rhombohedral barium bismuth oxide (space group R-3, no. 148), +1.6% uniaxial strain parallel to [0001] by PET-OMat-S (machine-learned potential) (remark: without LO-TO splitting) => top zone-centre optical mode 456 cm^-1 [measured: unstrained BaBiO3 (monoclinic distorted perovskite, C2/m): highest zone-centre phonon = 570 cm⁻¹ (Raman scattering)]
Sr₄N₂HBr (space group R-3m, no. 166) by r2SCAN meta-GGA (remark: without LO-TO splitting) => top zone-centre optical mode 767 cm^-1
NbN (niobium(III) nitride) (space group Pm-3m, no. 221), constrained to the NbO lattice by DFT-LDA (remark: without LO-TO splitting) => top zone-centre optical mode 567 cm^-1
ZnBeTe₂ (space group Pmn2₁, no. 31) by r2SCAN meta-GGA (remark: without LO-TO splitting) => top zone-centre optical mode 479 cm^-1
Hg₂SiGePAs₃ (space group P1, no. 1) by PET-OMat-S (machine-learned potential) (remark: without LO-TO splitting) => top zone-centre optical mode 406 cm^-1
ZnHg₂Cd₂S₅ (space group R3m, no. 160), (0001)-plane biaxial strain: +1.5%, cell clamped out of plane by DFT (PBEsol) (remark: without LO-TO splitting) => top zone-centre optical mode 309 cm^-1
GaRe₅ (space group Cmmm, no. 65), (100)-plane biaxial strain: +3%, cell clamped out of plane by r2SCAN meta-GGA (remark: without LO-TO splitting) => top zone-centre optical mode 186 cm^-1
Ta2MoIr (space group P4/mmm), on the lattice of Ta2MoCo by HSE06 hybrid DFT (remark: doubtful: differences from other cells or methods may come from unequal k-meshes, smearings or other settings; without LO-TO splitting) => top zone-centre optical mode 273 cm^-1
Al₂BAs₂Sb (space group Imm2, no. 44) by r2SCAN meta-GGA (remark: without LO-TO splitting) => top zone-centre optical mode 575 cm^-1
KCsBrI (space group R3m, no. 160) by PET-OMat-S (machine-learned potential) (remark: without LO-TO splitting) => top zone-centre optical mode 102 cm^-1
ZnBe₂Se₃ (space group Cc, no. 9), (001)-plane biaxial strain: +3.6%, cell clamped out of plane by DFT (PBEsol) (remark: without LO-TO splitting) => top zone-centre optical mode 496 cm^-1
AlInPAs (space group Pmm2, no. 25) by HSE06 hybrid DFT (remark: without LO-TO splitting) => top zone-centre optical mode 417 cm^-1
AlV₃ (space group P4/mmm, no. 123), (100)-plane biaxial strain: -0.8% by HSE06 hybrid DFT (remark: without LO-TO splitting) => top zone-centre optical mode 342 cm^-1
Ba₃CaTa₂O₉ (barium calcium tantalate) (space group P-3m1, no. 164) by MACE-MPA-0 (machine-learned potential) (remark: without LO-TO splitting) => top zone-centre optical mode 783 cm^-1
In₃AuBa₂ (space group Cm, no. 8) by DFT (PBEsol) (remark: without LO-TO splitting) => top zone-centre optical mode 139 cm^-1
Au₂MgCa (space group P4/mmm, no. 123), +3.6% [100]/[001] shear strain by vdW-DF (remark: without LO-TO splitting) => top zone-centre optical mode 226 cm^-1
Cu₂SmGe₂ (space group I4/mmm, no. 139) by DFT (PBEsol) (remark: not the ground state; without LO-TO splitting) => top zone-centre optical mode 240 cm^-1
AlScN₂ (space group Pmmn, no. 59) by r2SCAN meta-GGA (remark: without LO-TO splitting) => top zone-centre optical mode 705 cm^-1
W2AlGaS8 (space group Cm) by r2SCAN meta-GGA (remark: without LO-TO splitting) => top zone-centre optical mode 459 cm^-1
NiRh₃Ca₂ (space group R-3m, no. 166) by PET-OMat-S (machine-learned potential) (remark: without LO-TO splitting) => top zone-centre optical mode 252 cm^-1
Ga3As2Sb (space group Cm) by CHGNet 0.3.0 (machine-learned potential) (remark: without LO-TO splitting) => top zone-centre optical mode 153 cm^-1
Rb₂CsAs (space group Fm-3m, no. 225) by SG4 (remark: without LO-TO splitting) => top zone-centre optical mode 86 cm^-1
Pd₂ScY (space group Fm-3m, no. 225) by PET-OMat-S (machine-learned potential) (remark: without LO-TO splitting) => top zone-centre optical mode 197 cm^-1
Sc₃Se₂S (space group Immm, no. 71), +2% uniaxial strain parallel to [001] by DFT (PBEsol) (remark: without LO-TO splitting) => top zone-centre optical mode 371 cm^-1
YSi₂TaO₈ (space group I-4m2, no. 119) by r2SCAN meta-GGA (remark: without LO-TO splitting) => top zone-centre optical mode 1070 cm^-1
W₂GaCuO₆ (space group R3, no. 146) by r2SCAN meta-GGA (remark: without LO-TO splitting) => top zone-centre optical mode 670 cm^-1
In2Ga2AlAs5 (space group Imm2) by DFT (PBEsol) (remark: without LO-TO splitting) => top zone-centre optical mode 341 cm^-1
ZnPbMg₂Se₄ (space group I-42m, no. 121), constrained to the Mg₂HgZnSe₄ lattice by r2SCAN meta-GGA (remark: without LO-TO splitting) => top zone-centre optical mode 306 cm^-1
Li₄KCsAsP (space group Pmm2, no. 25) by DFT-LDA (remark: without LO-TO splitting) => top zone-centre optical mode 481 cm^-1
Ir₇Ru (space group Fm-3m, no. 225) by DFT (PBEsol) (remark: without LO-TO splitting) => top zone-centre optical mode 209 cm^-1
Co2RhNi3Cd6 (space group Immm), on the lattice of Co2RhNi3Zn6 by DFT (PBEsol) (remark: without LO-TO splitting) => top zone-centre optical mode 354 cm^-1
AgZrHf₂N (space group P4/mmm, no. 123) by HSE06 hybrid DFT (remark: without LO-TO splitting) => top zone-centre optical mode 589 cm^-1